Computed values

formula & space group & case & method & remark & result & measured \\
\hline
MnTe & P63/mmc & - & PET-OMat-S (machine-learned potential) & not the ground state & lowest optical phonon at the zone centre (negative if imaginary) 105.4 cm⁻¹ & - \\
GaC (gallium carbide) & No. 194 & - & PET-OMAD-S (machine-learned potential) & - & lowest optical phonon at the zone centre (negative if imaginary) -84.48 cm⁻¹ & - \\
AgCrSe$_{2}$ (silver chromium selenide) & No. 160 & - & PET-OMat-S (machine-learned potential) & - & lowest optical phonon at the zone centre (negative if imaginary) 38.56 cm⁻¹ & - \\
moissanite-6H (CSi) & - & started as P63mc (form 2) & PBEsol & - & lowest optical phonon at the zone centre (negative if imaginary) 139.7 cm⁻¹; mean electronic relative permittivity 7.196; long-wavelength refractive index (mean over directions) 2.683; birefringence (extraordinary less ordinary index) 0.048 & electronic permittivity = 6.52 (6H), refractive index = 2.7 (6H), size of the birefringence = 0.043 (6-layer polytype, at 589 nm, Thibault's sodium-light value) \\